yttrium copper phosphide (YCu4P2) [P4_2/mnm, #136], (001) facet, 9.4 Å thin film by GGA-PBEsol => surface energy 1.5 J/m²
CaNiAgGe [P4/nmm], (100) surface, 7.9 Å film by GGA-PBEsol => DOS within ~0.2 eV of EF 0.414 states/eV per atom
WPt6Ag [P4/mmm] by LAK => DOS within ~0.4 eV of EF 0.634 states/eV per atom
AgSeO3 [P2_1/m, #11], free-standing 2D crystal, 1 monolayer by r²SCAN+D3(BJ) => DOS within ~0.2 eV of EF 0.558 states/eV per atom
dysprosium nickel silicide (DyNi2Si2) [I4/mmm, #139] by GGA-PBEsol => max. atomic spin moment ms 4.796 Bohr magnetons
Ti-Pd-Au compound TiPd2Au4 [C2/m, #12], tungsten-for-titanium substitution (W_Ti), 1 out of 4 by r²SCAN+D3(BJ)-ATM => substitution energy E_sub 2.8 eV
cobalt silicide (Co3Si) [Cmcm, #63], (110) facet, 14.2 Å thin film by HSE06 hybrid DFT => computed bandgap 0.0 eV; vs expt.: bulk Co3Si (phase not stated): band gap = 0 eV (metallic, no gap)
Gd2CuO4 [I4/mmm] by GGA-PBEsol => volume per atom 12 A^3/atom; vs expt.: volume = 12.75 Å³/atom (diffraction)
ScBiSb2Te6 [Cm], neutral Sb vacancy (site 2 of 2), 30-atom cell by r²SCAN+D3(BJ) => average outward displacement of the defect's nearest neighbors -0.004 Å, largest host-atom relaxation distance 0.179 Å
Cu-Zn compound Cu2Zn3 [Fdd2, #43] by GGA-PBEsol => volume per atom 13 A^3/atom
La-Ti-Zn compound LaTi2Zn9 [C2/m, #12], neutral zinc monovacancy (V_Zn) (6-fold site), 36-site supercell by WC => DOS within ~0.4 eV of EF 0.567 states/eV per atom, DOS spin polarization near EF -5.73 %, net spin magnetisation per cell 8.069 Bohr magnetons, max. atomic spin moment ms 1.164 Bohr magnetons
Sr5Ga9 [R-3m], Y substituting for Sr (16-fold site), 1 in 10 by r2SCAN meta-GGA => substitution energy E_sub -0.3 eV
Au-Cu-Zn compound AuCu2Zn, (110)-oriented film, ~9 Å thick ({101} of the parent tetragonal lattice) by HSEsol (remark: doubtful) => DOS within ~0.2 eV of EF 0.252 states/eV per atom
Rh-Ag-Cu-Ta compound RhAgCu5Ta [P4/mmm, #123] by GGA-PBEsol (remark: doubtful: the cells may differ in a second way, such as a distortion that only some of them made, so their differences needn't come from the stated change) => DOS within ~0.4 eV of EF 0.687 states/eV per atom
scandium tantalum oxide (ScTaO4) [Pmn2_1, #31] by HSE06 hybrid DFT => computed bandgap 5.8 eV
Rh3In [I4/mmm], Ni substituting for Rh (site 2 of 2), 6.67% Ni by r2SCAN meta-GGA => DOS within ~0.4 eV of EF 0.997 states/eV per atom